Calculations on rhombohedral GeSc₂Se₂Te₂ (space group R3m) with rVV10 yield a volume of 27.2 A^3/atom. Calculations on trigonal Hg₄S₂SeTe (space group P3m1) (P3m1 configuration, 10% heteroatomic pairs) with DFT (PBE) yield a volume of 30.4 A^3/atom. With PBE+D3(BJ), we obtain for zinc-blende CdTe (space group F-43m) a volume of 35.0 A^3/atom. Experiment gives CdTe (F-43m) a volume of 34.01 Å³/atom (diffraction). Calculations on rhombohedral Nb₂Na₂O₃S₃ (space group R3) with DFT (PBE) yield a volume of 17.1 A^3/atom. With PBE+D3, we obtain for MgPbGe2N4 (space group Cm) (at 5 GPa) a volume of 13.7 A^3/atom. With SevenNet-l3i5+D3(BJ) (machine-learned potential), we obtain for orthorhombic HgZnMgTe₃ (space group Imm2) (ε_biax = +2% in the (001) plane) a volume of 32.5 A^3/atom. Calculations on orthorhombic Cu₂MgSiSe₄ (space group Pmn2₁) with PET-OMat-S (machine-learned potential) yield a volume of 22.5 A^3/atom. In experiments on Cu2MgSiSe4 (Pmn21), the volume is 21.98 Å³/atom (293 K, diffraction). Calculations on monoclinic PdAu₃Sb (space group P2/m) with DFT (PBEsol) yield a volume of 19.0 A^3/atom. Calculations on tetragonal RuHfSr₂O₆ (space group P4/mmm) with rVV10 yield a volume of 13.5 A^3/atom. With DFT (PBEsol), we obtain for monoclinic Ga₅In₂As₂Sb₅ (space group Cm) a volume of 28.4 A^3/atom. Calculations on B3 titanium carbide with DFT (PBE) yield a volume of 13.2 A^3/atom. Experimentally, TiC (Fm-3m) has a volume of 10.13 Å³/atom (diffraction). With DFT (PBEsol), we obtain for DyFeCo4 (space group P-6m2) (+1% biaxial strain in the (0001) plane) a volume of 13.3 A^3/atom. Calculations on trigonal HfSi₃C₂Ge₂ (space group P3m1) with PET-MAD-S 1.6 (machine-learned potential) yield a volume of 14.8 A^3/atom. Calculations on EuNi3In6 (space group Pmmn) with PBE+U yield a volume of 20.6 A^3/atom. Calculations on tetragonal NbTiSr₂O₆ (space group P4/mmm) with MACE-MPA-0 (machine-learned potential) yield a volume of 13.0 A^3/atom. With DFT (PBE), we obtain for rh-indium(III) oxide a volume of 13.3 A^3/atom. Measurements on it find a volume of 12.61 Å³/atom (diffraction). Calculations on trigonal Ga₆P₃As₂Sb (space group P3m1) with DFT (PBEsol) yield a volume of 22.3 A^3/atom. Calculations on tetragonal Nb₂Zr₂HfN₅ (space group I4mm) (under an applied pressure of 5 GPa) with DFT (PBEsol) yield a volume of 11.0 A^3/atom. With DFT (PBEsol), we obtain for trigonal AlIn₂SbAs₂ (space group P3m1) (ε_biax = -0.8% in the (0001) plane) a volume of 28.1 A^3/atom. With PET-OMat-S (machine-learned potential), we obtain for Hf2W2C3 (space group R-3m) a volume of 12.8 A^3/atom. Calculations on beta-silicon carbide (ε_biax = +0.5% in the (001) plane) with PET-OMat-S (machine-learned potential) yield a volume of 10.5 A^3/atom. In the lab, unstrained SiC (F-43m) shows a volume of 10.35 Å³/atom (diffraction). With MACE-MPA-0 (machine-learned potential), we obtain for trigonal NbYBe₂Si₂ (space group P3̄m1) a volume of 14.9 A^3/atom. With EAM (force field), we obtain for orthorhombic PdFe₇ (space group Cmmm) (under uniaxial strain of +1% in the [100] direction) a volume of 12.1 A^3/atom. Calculations on GaSb (gallium antimonide) (ε_biax = +2% in the (001) plane) with DFT (PBE) yield a volume of 31.0 A^3/atom.